Calculated properties

| Crystal | Space group | Case | Method | Remark | Result | lab value |
|---|---|---|---|---|---|---|
| SrPtF | R-3m | - | PET-MAD-S 1.6 (machine-learned potential) | - | cell volume per atom 20.9 Å^3/atom | - |
| Pb4SnS4Se | R-3m | +1% biaxial strain in the (0001) plane | PET-MAD-S 1.6 (machine-learned potential) | without LO-TO splitting | ω$_{max}$(Γ) 247 cm-1 | - |
| chalcopyrite LiInS$_2$ | - | - | GGA-PBEsol | - | cell volume per atom 22.4 Å^3/atom | LiInS2 (Pna21): volume = 22.43 Å³/atom (diffraction) |
| Mg$_2$AuCu | P4/mmm | with the lattice vectors of Mg$_2$AuAg | r²SCAN | - | product of resistivity and electron mean free path in the ab plane 9.485 10⁻¹⁶ Ω m²; c-axis resistivity–mean free path product 9.452 10⁻¹⁶ Ω m² | - |
| RbKNb$_2$O$_6$ | I4mm | - | r²SCAN | - | theoretical density 5.045 g/cm³; mean NN distance 2.095 angstrom; a 5.639 angstrom; lattice parameter c 8.413 angstrom; average distance between K and its 12 nearest neighbours 2.875 angstrom; average distance between Rb and its 12 nearest neighbours 2.874 angstrom | - |
| Fe3Co4Ge | P4/mmm | - | r²SCAN | - | cell volume per atom 11.6 Å^3/atom | - |
| Ca$_3$SiO$_5$ | P$\bar{4}$3m | - | MACE-MPA-0+D3(BJ) (machine-learned potential) | - | lowest optical phonon frequency at Γ (imaginary shown as negative) 143.1 cm-1 | - |
| SnSi$_7$ | R3m | biaxially strained by -2% in the (0001) plane | GFN1-xTB (tight binding) | - | cell volume per atom 22.4 Å^3/atom | - |
| BeHg$_4$Se$_5$ | I$\bar{4}$ | biaxially strained by -2% in the (001) plane | r²SCAN | - | lowest optical phonon frequency at Γ (imaginary shown as negative) 23.41 cm-1 | - |
| YSc$_2$InN | P4/mmm | - | GGA-PBEsol | - | product of resistivity and electron mean free path in the ab plane 21.09 10⁻¹⁶ Ω m²; c-axis resistivity–mean free path product 20.27 10⁻¹⁶ Ω m²; isotropic Poisson ratio (VRH) 0.200; longitudinal acoustic velocity (polycrystalline average) 6.243 km s⁻¹; isotropic aggregate V$_S$ 3.822 km s⁻¹; Debye temperature from elastic wave velocities 473.0 K | - |
| SnGeO4 | Pmmm | - | MACE-MPA-0+D3(BJ) (machine-learned potential) | - | lowest optical phonon frequency at Γ (imaginary shown as negative) 90.33 cm-1 | - |
| Sr3BiBr3 | Pm-3m | - | DFT-LDA | - | calculated bandgap 1.21 eV | - |